DFT results

compound  space group  case  measured  method  remark  result
hexagonal ZnS  -  [0001] axis strained uniaxially by +1.6%  unstrained ZnS (P63mc): volume = 19.81 Å³/atom (diffraction)  SevenNet-0 (machine-learned potential)  -  average volume per atom 20 Å3/atom
intermetallic Mo3Ag  Pm-3m, cubic  -  -  EAM (force field)  -  average volume per atom 18 Å3/atom
fluorite-type LuH2  Fm-3m  +0.75% biaxial strain in the (001) plane  unstrained LuH2 (Fm-3m): highest zone-centre phonon = 1200 cm⁻¹ (powder, Raman spectroscopy)  DFT-PBEsol  without LO-TO splitting  highest optical phonon frequency at Γ 1197 cm-1
PbZn2S2Se  I-4m2  -  -  DFT-PBEsol  -  calculated bandgap energy 1.0 eV
magnesium mercury sulfide MgHg2S3  I-4m2, tetragonal  -  -  DFT-PBEsol  -  bulk modulus 59 GPa
B2 LaCd  -  under 2 GPa  LaCd (CsCl type (B2), Pm-3m) at ambient pressure: a = 3.91 Å  DFT-PBEsol  -  unit-cell edge length a 3.813 angstrom; density ρ 7.530 g/cm^3; mean nearest-neighbour (NN) spacing 3.302 angstrom; shortest bond length from La to its first coordination sphere 3.302 angstrom; maximum distance from La to its first-shell neighbors 3.302 angstrom; ΔV/V0 -3.605 %
Al3BN4  Cm  -  -  DFT-PBE  doubtful: the cell and its end members may not have kept one structure  mixing enthalpy with respect to P63mc AlN and P63mc BN 231.8 meV atom⁻¹
BNO4  I-4, tetragonal  -  -  DFT-PBEsol  without LO-TO splitting  highest optical phonon frequency at Γ 981 cm-1
Al4Sb3As  R3m  -  -  DFT-PBEsol  -  polycrystalline shear wave velocity 2.721 km s⁻¹; ΘD (elastic) 298.0 K
hafnium titanium nitride HfTi2N3  I4/mmm, tetragonal  -  -  optB88-vdW  -  DOS near EF (about ±0.2 eV) 0.362 states/eV per atom
indium gallium nitride InGaN2  P-4m2, tetragonal  [001] axis strained uniaxially by -2.4%  -  DFT-PBEsol  -  bulk modulus 163 GPa
β-PbO2  -  -  volume = 13.88 Å³/atom (diffraction)  PET-OMAD-S (machine-learned potential)  -  average volume per atom 14 Å3/atom
ZrGeSb  P4/nmm  -  -  rev-vdW-DF2  -  average volume per atom 22 Å3/atom
AlB2-type YB2  -  -  -  rev-vdW-DF2  -  DOS near EF (about ±0.2 eV) 0.325 states/eV per atom; average vF 6.026 10⁵ m/s
Hf2Ge  I4/mcm  +2.4% biaxial strain in the (001) plane  -  PET-OMAD-S (machine-learned potential)  -  energy difference ΔE with respect to the unstrained lattice 14.46 meV atom⁻¹; direction-averaged in-plane stress σip (positive for tension) 5.121 GPa
alpha-AlH3  -  under 15 GPa  -  DFT-PBEsol  -  ΘD (elastic) 1087 K